Calculated properties

According to BLYP, anatase-type ZrO₂ (I4₁/amd, No. 141) ((001) in-plane biaxial strain of +2%) has a min. optical phonon freq. at Γ (imag. as negative) of 131.3 cm⁻¹, an orientationally averaged electronic relative permittivity ε_r,∞ of 4.406, a long-wavelength refractive index n_∞ averaged over polarisation directions of 2.099 and an extraordinary minus ordinary refractive index of -0.034. In experiments on unstrained ZrO2 (phase not stated), the electronic permittivity is 4.8 (refractive index squared), the refractive index is 2.13 and the size of the birefringence is 0.07.
According to DFT-PBE, TiGeO₄ (Cmmm, No. 65) (at the lattice parameters of SiGeO₄) has a calculated E_gap of 1.50 eV.
At the WC level, cubic spinel ZnAl₂S₄ shows a volume of 17.8 A^3/atom. In experiments on it, the volume is 17.88 Å³/atom (diffraction).
According to DFT-PBE, CuAu-I ordered InGaAs₂ (P-4m2, No. 115) (+3% uniaxial strain parallel to [110]) (remark: without LO-TO splitting) has a top zone-centre optical mode of 230 cm⁻¹.
According to DFT-PBEsol, Pb3HfNb2O9 (Cmmm) (+2.4% biaxial strain in the (001) plane, other dimensions held) (remark: doubtful) has a total energy per atom referenced to zero strain of 19.53 meV/atom.
At the revPBE level, B2 RuAl (remark: without LO-TO splitting) shows a top zone-centre optical mode of 308 cm⁻¹.
According to DFT-PBE, Sn2GeSiO8 (Cmmm) (+4.5% biaxial strain in the (001) plane) has a unit-cell parameter a of 6.715 angstrom, a b of 6.863 angstrom, a lattice parameter c of 5.919 angstrom, a mass density of 5.675 g cm⁻³, a mean nearest-neighbour (NN) spacing of 1.921 angstrom and a shortest Sn–neighbor distance in the first coordination shell of 2.041 angstrom.
At the DFT-PBEsol level, TiSi₃O₈ (P3, No. 143) shows a formation energy of -2.81 eV per atom.
At the DFT-PBEsol level, GaYN₂ (gallium yttrium nitride) (P-6m2, No. 187) (remark: without LO-TO splitting) shows a top zone-centre optical mode of 618 cm⁻¹.
At the MACE-MPA-0 (machine-learned potential) level, L10 TiGa (P4/mmm) (+1.2% uniaxial strain along [001]) shows a total energy per atom referenced to zero strain of 0.758 meV/atom and an applied uniaxial stress (σ > 0 for tension) of 1.301 GPa.
At the DFT-PBE level, a sheet of Ge2SSe3 (remark: doubtful: it includes the strain energy of another functional's geometry) shows a formation energy of -0.14 eV per atom.
At the PET-MAD-S 1.6 (machine-learned potential) level, antiperovskite La₃AlC ((001) in-plane biaxial strain of +3%) shows a volume of 29.0 A^3/atom.